Simulation summary

formula & space group & system & theory & remark & result & expt. \\
\hline
orthorhombic lanthanum yttrium silver sulfide La$_2$YAgS$_5$ & Cmc2$_1$ & - & r2SCAN meta-GGA & - & highest phonon frequency 339 cm-1; highest longitudinal phonon frequency at gamma 339 cm-1; mean phonon frequency 171 cm-1; Debye temperature of the mean phonon frequency 329 K; widest phonon gap 0 cm-1; zero point energy 31.8 meV/atom & - \\
monoclinic manganese gallium oxide MnGa$_4$O$_8$ & C2/m & - & r2SCAN+U & without LO-TO splitting & highest zone-center phonon 788 cm-1 & - \\
monoclinic barium niobium fluoride Ba$_2$NbF$_8$ & Cm & - & r2SCAN meta-GGA & has imaginary modes & most imaginary phonon frequency -19 cm-1; highest phonon frequency 606 cm-1; highest longitudinal phonon frequency at gamma 605 cm-1 & - \\
2H-CuInO2 & P63/mmc & at 600 K & r2SCAN meta-GGA & - & frequency below which heat is carried (50%) 57 cm-1; frequency below which heat is carried (90%) 156 cm-1 & - \\
cubic Mg-Cu-Sn compound MgCu$_4$Sn & F$\bar{4}$3m & - & HSE06+SOC & - & undoped Seebeck coefficient with scattering by density of states (300 K) -3 μV/K; undoped Seebeck coefficient with scattering by density of states (600 K) -8 μV/K; undoped Seebeck coefficient with scattering by density of states (900 K) -13 μV/K & - \\
cubic scandium thallium carbide Sc$_3$TlC & Pm$\bar{3}$m & hole transport & r2SCAN+SOC & The undoped crystal's own electrons and holes change the coefficient by 10 μV/K or more up to 10²⁰ per cm³ at 300 K, up to 10²⁰ at 600 K and up to 10²¹ at 900 K, and the second set's often at heavier doping and lower temperature too. Those values, of which some even have their sign reversed, hang on the overlap, and on giving electrons and holes the same relaxation time. r2SCAN can close a real gap. HSE06 gives these bands no gap & Seebeck coefficient at 900 K (doping 1e+18 per cm³) 7 μV/K; Seebeck coefficient at 900 K (doping 1e+19 per cm³) 10 μV/K; Seebeck coefficient at 900 K (doping 1e+20 per cm³) 33 μV/K; Seebeck coefficient at 900 K (doping 1e+21 per cm³) 118 μV/K & - \\
cubic Li-Mg-Pb compound Li$_2$MgPb & Fm$\bar{3}$m & electron transport & HSE06+SOC & - & Seebeck coefficient at 600 K (doping 1e+18 per cm³) 3 μV/K; Seebeck coefficient at 600 K (doping 1e+19 per cm³) 3 μV/K; Seebeck coefficient at 600 K (doping 1e+20 per cm³) 3 μV/K; Seebeck coefficient at 600 K (doping 1e+21 per cm³) 2 μV/K & - \\
half-Heusler TiPdSn & - & electron transport & HSE06+SOC & - & Seebeck coefficient at 600 K (doping 1e+18 per cm³) -594 μV/K; Seebeck coefficient at 600 K (doping 1e+19 per cm³) -462 μV/K; Seebeck coefficient at 600 K (doping 1e+20 per cm³) -269 μV/K; Seebeck coefficient at 600 K (doping 1e+21 per cm³) -104 μV/K & - \\
α-Sn$_2$P$_2$O$_7$ & - & - & r2SCAN meta-GGA & - & percent change of axes for 1 percent of volume (a) 0.53; percent change of axes for 1 percent of volume (b) 0.03; percent change of axes for 1 percent of volume (c) 0.60 & - \\
rhombohedral ordered MgTe$_{0.5}$S$_{0.5}$ & R3m & temp. 300 K & r2SCAN+rVV10 & - & median free path (heat carriers) 56 nm; median speed (heat carriers) 2.3 km/s; median lifetime (heat carriers) 28 ps & - \\
orthorhombic strontium lutetium oxide SrLu$_2$O$_4$ & Pnma & - & HSE06 hybrid DFT & - & electronic permittivity 3.72; refractive index 1.93; birefringence 0.046; reflectance below the gap 0.101; electronic polarisability 11.1 Å³ per formula unit & - \\
orthorhombic Cu$_3$VSe$_2$S$_2$ & Cmm2 & temp. 600 K & r2SCAN meta-GGA & - & lattice thermal conductivity (a) 3.8 W/(m K); lattice thermal conductivity (b) 3.7 W/(m K); lattice thermal conductivity (c) 3.6 W/(m K) & - \\
Li2IrIn & F-43m & - & HSE06+SOC & - & undoped Seebeck coefficient (300 K) -4 μV/K; undoped Seebeck coefficient (600 K) -8 μV/K; undoped Seebeck coefficient (900 K) -12 μV/K & - \\
tetragonal ordered Hg$_{0.5}$Zn$_{0.5}$S & P$\bar{4}$m2 & - & r2SCAN meta-GGA & - & elastic constant (C11) 105 GPa; elastic constant (C12) 37.9 GPa; elastic constant (C13) 59.8 GPa; elastic constant (C33) 89.6 GPa; elastic constant (C44) 30.0 GPa; elastic constant (C66) 13.3 GPa & - \\
orthorhombic ordered Hg$_{0.5}$Cd$_{0.5}$S & Pmn2$_1$ & - & HSE06+SOC & - & undoped carriers of each sign (900 K) 1.3e+16 per cm³ & - \\
monoclinic calcium nickel oxide Ca$_2$Ni$_3$O$_8$ & C2/m & temp. 300 K & r2SCAN+U & - & lattice thermal conductivity 20 W/(m K); isotopically pure lattice thermal conductivity 20 W/(m K); lattice thermal conductivity in 100 nm grains 11 W/(m K); lattice thermal diffusivity 7.4 mm²/s; isochoric heat capacity 2.68 MJ/(m³ K); heat capacity weighted anharmonic linewidth percent of frequency 0.64 & - \\
rhombohedral GeSbTe$_3$ & R$\bar{3}$ & - & r2SCAN+rVV10 & - & nearest neighbours (Ge–Ge) 2.40 Å; nearest neighbours (Ge–Te) 2.60 Å; nearest neighbours (Sb–Te) 3.10 Å & - \\
Cu2ZnGeSe4 & I-4 & electrons & HSE06+SOC & - & highest power factor over relaxation time (300 K) 4.2 ×10¹⁰ W/(m K² s); highest power factor over relaxation time (600 K) 13 ×10¹⁰ W/(m K² s); highest power factor over relaxation time (900 K) 24 ×10¹⁰ W/(m K² s) & - \\
NH4AgMoS4 & I-4 & - & r2SCAN and r2SCAN+rVV10 & - & refractive indices for light polarised (across c) 2.274; refractive indices for light polarised (along c) 2.542 & - \\
hexagonal barium strontium rhenium oxide Ba$_3$SrRe$_2$O$_9$ & P6$_3$/m & - & r2SCAN meta-GGA & - & mean on site force constant (Ba) 78 N/m; mean on site force constant (Sr) 159 N/m; mean on site force constant (Re) 676 N/m; mean on site force constant (O) 164 N/m & - \\
NaTbS2 & R-3m & - & r2SCAN meta-GGA & - & mean on site force constant (Na) 32 N/m; mean on site force constant (Tb) 142 N/m; mean on site force constant (S) 100 N/m & - \\
GaAlO3 & Pna21 & - & r2SCAN meta-GGA & - & highest polar longitudinal frequency 852 cm-1 & - \\
monoclinic BaSO$_3$ & Pm & - & HSE06 hybrid DFT & - & electronic permittivity 2.85; refractive index 1.69; birefringence 0.041; reflectance below the gap 0.065; electronic polarisability 7.59 Å³ per formula unit & - \\
orthorhombic Ga$_2$Se$_3$ & - & electron transport & r2SCAN+SOC & - & highest power factor over relaxation time (300 K) 6.9 ×10¹⁰ W/(m K² s); highest power factor over relaxation time (600 K) 21 ×10¹⁰ W/(m K² s); highest power factor over relaxation time (900 K) 43 ×10¹⁰ W/(m K² s) & - \\
SrTaO2N & Cc & - & r2SCAN meta-GGA & - & elastic constant (C11) 333 GPa; elastic constant (C12) 93.4 GPa; elastic constant (C13) 90.7 GPa; elastic constant (C22) 321 GPa; elastic constant (C23) 72.7 GPa; elastic constant (C33) 275 GPa & - \\
orthorhombic ytterbium aluminum sulfide YbAl$_2$S$_4$ & Cccm & - & r2SCAN meta-GGA & - & mean on site force constant (Yb) 52 N/m; mean on site force constant (Al) 210 N/m; mean on site force constant (S) 149 N/m & - \\
double perovskite Ba$_2$LuSbO$_6$ & - & - & r2SCAN meta-GGA & - & mean phonon frequency (Ba) 103 cm-1; mean phonon frequency (Lu) 147 cm-1; mean phonon frequency (Sb) 251 cm-1; mean phonon frequency (O) 390 cm-1 & - \\
monoclinic B$_8$O & Pm & temp. 300 K & r2SCAN meta-GGA & - & lattice thermal conductivity 110 W/(m K); isotopically pure lattice thermal conductivity 120 W/(m K); lattice thermal conductivity in 100 nm grains 29 W/(m K); lattice thermal diffusivity 48 mm²/s; isochoric heat capacity 2.34 MJ/(m³ K); heat capacity weighted anharmonic linewidth percent of frequency 0.15 & - \\
monoclinic strontium magnesium tin nitride SrMg$_3$SnN$_4$ & Cm & - & r2SCAN meta-GGA & - & strongest infrared line 608 cm-1; strongest infrared line's intensity 1167 km/mol; total infrared intensity 7921 km/mol; highest polar longitudinal frequency 732 cm-1 & - \\
hexagonal Ga$_2$P$_3$O$_9$F$_3$ & P6$_3$/m & hole transport & HSE06+SOC & The holes are so heavy that they may hop rather than move in bands, which the calculation assumes & Seebeck coefficient at 600 K (doping 1e+18 per cm³) 847 μV/K; Seebeck coefficient at 600 K (doping 1e+19 per cm³) 648 μV/K; Seebeck coefficient at 600 K (doping 1e+20 per cm³) 450 μV/K; Seebeck coefficient at 600 K (doping 1e+21 per cm³) 252 μV/K & - \\
tetragonal AgGaS$_2$ & - & - & r2SCAN meta-GGA & without LO-TO splitting & highest zone-center phonon 359 cm-1 & highest zone-centre phonon 368 cm⁻¹ (a transverse E mode) \\
tetragonal barium bismuth cobalt oxide Ba$_2$BiCoO$_6$ & I4/mmm & Co 2p3/2 core electrons & r2SCAN+U & - & binding energy from the valence band top 782.14 eV & - \\